Computed values

r2SCAN+rVV10 predicts that V₂SeS (P6̄m2) has a mass density of 5.25 g/cc, a decomposition energy ΔEd (compound minus competing phases) of 18 meV atom⁻¹ and an E_coh of 5.09 eV/atom.
r2SCAN predicts that Ni₃CuH₂ (Cmmm) has a mean atomic volume of 8 Å3/atom.
r2SCAN gives siderite (FeCO3) (R-3c) a mean atomic volume of 10 Å3/atom. Experiment gives it a volume of 9.75 Å³/atom (diffraction).
r2SCAN+U gives MnV₂O₅ (P1̄) a mean atomic volume of 10 Å3/atom.
r2SCAN predicts that Na₂C₃O₇ (C2) has a mean atomic volume of 12 Å3/atom.
r2SCAN+rVV10 gives CuZrCl₆ (C2) a mass density of 3.05 g/cc, a decomposition energy ΔEd (compound minus competing phases) of 15 meV atom⁻¹ and an E_coh of 3.88 eV/atom.
r2SCAN predicts that CaZn2Ga2 (I4/mmm) has an E_form of -0.4 eV/atom.
r2SCAN gives LuCoH₄ (Cmcm) a mean atomic volume of 8 Å3/atom.